At the the RPA on formation and cohesion (on r²SCAN's orbitals) level, GaTi3N2 (P6_3/mmc, hexagonal) (remark: from hcp Ti) shows a formation energy E_f at the RPA level of -1.40 eV per atom.
At the the RPA on formation and cohesion (on r²SCAN's orbitals) level, SrCaAl4O8 (P2_1, monoclinic) shows a formation energy E_f at the RPA level of -3.38 eV per atom and an E_coh (RPA) of 5.93 eV per atom.
At the the RPA on formation and cohesion (on r²SCAN's orbitals) level, FeCoGa (P-3m1) (remark: from ferromagnetic hcp Co) shows a formation energy E_f at the RPA level of -0.159 eV per atom.
At the the RPA on formation and cohesion (on r²SCAN's orbitals) level, Sn3Se4 (R-3m, rhombohedral) (remark: from white Sn) shows a formation energy E_f at the RPA level of -0.41 eV per atom.
According to the RPA on formation and cohesion (on r²SCAN's orbitals), Hf5MnRu4 (P4/mmm, tetragonal) (remark: from α-Mn) has a formation energy E_f at the RPA level of -0.69 eV per atom.
At the the RPA on formation and cohesion (on r²SCAN's orbitals) level, Ge2Te3 (C2, monoclinic) shows a formation energy E_f at the RPA level of -0.03 eV per atom and an E_coh (RPA) of 2.90 eV per atom.
According to the RPA on formation and cohesion (on r²SCAN's orbitals), Co8Zn (I4/mmm) (remark: from ferromagnetic hcp Co) has a formation energy E_f at the RPA level of 0.11 eV per atom.
According to the RPA on formation and cohesion (on r²SCAN's orbitals), Sc5Al (P2_1/m, monoclinic) has a formation energy E_f at the RPA level of -0.158 eV per atom and an E_coh (RPA) of 3.98 eV per atom.
According to the RPA on formation and cohesion (on r²SCAN's orbitals), KLiMn2Si4O12 (C2/m) (remark: from α-Mn and O2 molecules) has a formation energy E_f at the RPA level of -2.727 eV per atom.
At the the RPA on formation and cohesion (on r²SCAN's orbitals) level, CaRh6Si3As (P-6m2) (remark: from grey As) shows a formation energy E_f at the RPA level of -0.77 eV per atom.
According to the RPA on formation and cohesion (on r²SCAN's orbitals), BaAgP (P6_3/mmc, hexagonal) has a formation energy E_f at the RPA level of -0.85 eV per atom and an E_coh (RPA) of 3.48 eV per atom.
According to the RPA on formation and cohesion (on r²SCAN's orbitals), orthorhombic barium disilicide has a formation energy E_f at the RPA level of -0.41 eV per atom and an E_coh (RPA) of 3.98 eV per atom. In the lab, it shows a formation enthalpy of -36.6 kcal/mol (298 K).
According to the RPA on formation and cohesion (on r²SCAN's orbitals), CaPd2As (Pnma) (remark: from grey As) has a formation energy E_f at the RPA level of -0.835 eV per atom.
According to the RPA on formation and cohesion (on r²SCAN's orbitals), Dy5BS4 (I4/m, tetragonal) has a formation energy E_f at the RPA level of -1.97 eV per atom.
According to the RPA on formation and cohesion (on r²SCAN's orbitals), ZrTiAs (I4/mmm, tetragonal) (remark: from hcp Zr, hcp Ti and grey As) has a formation energy E_f at the RPA level of -1.05 eV per atom.
According to the RPA on formation and cohesion (on r²SCAN's orbitals), Nb5Ga3 (I4/mcm, tetragonal) has a formation energy E_f at the RPA level of -0.41 eV per atom and an E_coh (RPA) of 5.78 eV per atom. Experimentally, Nb5Ga3 (I4/mcm) has a formation enthalpy of -212 kJ/mol (powder, high-temperature direct synthesis calorimetry).
According to the RPA on formation and cohesion (on r²SCAN's orbitals), Mg3SeS2 (P-3m1) has a formation energy E_f at the RPA level of -1.67 eV per atom and an E_coh (RPA) of 3.66 eV per atom.
According to the RPA on formation and cohesion (on r²SCAN's orbitals), α-ZrSi (Pnma) (remark: from hcp Zr) has a formation energy E_f at the RPA level of -0.93 eV per atom. In experiments on ZrSi (Pnma), the formation enthalpy is -37 kcal/mol (FeB type, 298 K).
At the the RPA on formation and cohesion (on r²SCAN's orbitals) level, BaSe2S (P2_1, monoclinic) shows a formation energy E_f at the RPA level of -1.29 eV per atom and an E_coh (RPA) of 3.60 eV per atom.
At the the RPA on formation and cohesion (on r²SCAN's orbitals) level, ZrNb3In2C2 (P3m1, trigonal) (remark: from hcp Zr and fcc In) shows a formation energy E_f at the RPA level of -0.60 eV per atom.
According to the RPA on formation and cohesion (on r²SCAN's orbitals), Rb2Na(CO3)F (C2, monoclinic) has a formation energy E_f at the RPA level of -2.13 eV per atom.
At the the RPA on formation and cohesion (on r²SCAN's orbitals) level, Ti2ZnN (Cmcm, orthorhombic) (remark: from hcp Ti) shows a formation energy E_f at the RPA level of -1.05 eV per atom.
At the the RPA on formation and cohesion (on r²SCAN's orbitals) level, Nb4AlC2 (P6_3/mmc, hexagonal) shows a formation energy E_f at the RPA level of -0.60 eV per atom and an E_coh (RPA) of 7.07 eV per atom.
At the the RPA on formation and cohesion (on r²SCAN's orbitals) level, Ti6BAs2 (P-62m) (remark: from hcp Ti and grey As) shows a formation energy E_f at the RPA level of -0.83 eV per atom.